Calculated properties

Compound	Symmetry	System	expt.	Functional	Remark	Calculated E_gap [eV]
Ti4Mo	I4/m	uniaxial strain ∥ [100]: +1.5%	-	HSE	-	0.00
SnS3	P4/nmm	-	-	HSE	-	0.00
Ba2HfSTe2Se	Immm	biaxially strained by +1.6% in the (010) plane, cell otherwise fixed	-	GGA-PBEsol	-	0.15
La4PtSeS2	Cmmm	-	-	HSE	-	0.00
Hg2STe	R3m	-	-	revM06	-	0.70
SrRu2Ga5	Immm	[010], [100] shear strain component = +3%	-	HSE	-	0.00
HfTiZr2O2	Pm	ordered, space group Pm, 62% unlike pairs	-	LDA	-	0.00
Mg3In2P4	C2/c	at p = 6 GPa	-	vdW-DF3-opt1	-	0.89
HfNiGeSi	P4/nmm	-	-	HSE	-	0.00
HfTa4W5	P4/mmm	-	-	r2SCAN+rVV10	-	0.00
Mg3Hg2Zn3S8	P3m1	on the lattice of Cd3Hg2Zn3S8	-	HSE	-	1.92
TaMo4Se10	P1	-	-	HSE06+D3(BJ)	-	0.00
Mg2AgAuS4	Cmmm	-	-	GGA-PBEsol	-	0.19
Mo3NbW2Ag2	Pmm2	at p = 3 GPa	-	GGA-PBEsol	-	0.00
C16H10ZnN4O2	P-1	-	-	optB88-vdW	-	2.52
In3GaAs2Sb2	Pmm2	+3% (001) biaxial strain	-	HSE	doubtful: the gap is so narrow that the bands may be crossed or inverted	0.10
C3Se8	P-1	at 1 GPa	-	LDA	-	0.85
HfZrTaS6	P3m1	at p = 1 GPa	-	HSE06+D3(BJ)	-	0.00
CuZnGaSe3	Cm	ordered, space group Cm, 57% unlike pairs	-	HSE	-	0.45
YRu3Si2	P6/mmm	biaxially strained by +2% in the (10-10) plane, cell otherwise fixed	-	GGA-PBEsol	-	0.00
C10F8	P21/c	+1.6% uniaxial strain along [010]	-	rev-vdW-DF2	-	2.98
PtCo3B2	Fmm2	-	-	SOGGA	-	0.00
Cs3TaSe3Te	Cmc21	-	-	HSE	-	2.88
TiCu5	F-43m	ε = +1.5% along [110], all other strain components zero	-	HISS	-	0.00
MnI2	C2/m	on the lattice of MnAt2	MnI2 (P-3m1): band gap = 4.4 eV (film, 1 layer, scanning tunnelling microscopy and spectroscopy)	optB86b-vdW	-	1.34
Co2AuSn	P4/mmm	-1% (100) biaxial strain	-	PBEsol+DMFT	-	0.00
CO2	R-3c	at 2 GPa	-	r2SCAN+D3(BJ)	-	7.48
Hf3Zr6Ti3Fe2Se4	P31m	at 6 GPa	-	HSE	-	0.00
Tl4CsH5	R-3m	-	-	LDA	-	0.00
MgHg3S4	R3m	uniaxial strain ∥ [1-100]: +2%	-	HSE	-	0.91
K2NiF4-type Ca2GeO4	I4/mmm	+1% uniaxial strain along [110]	-	TPSS	-	3.01
C8H10N2	P21/c	at p = 4 GPa	-	evGW@r2SCAN	-	9.64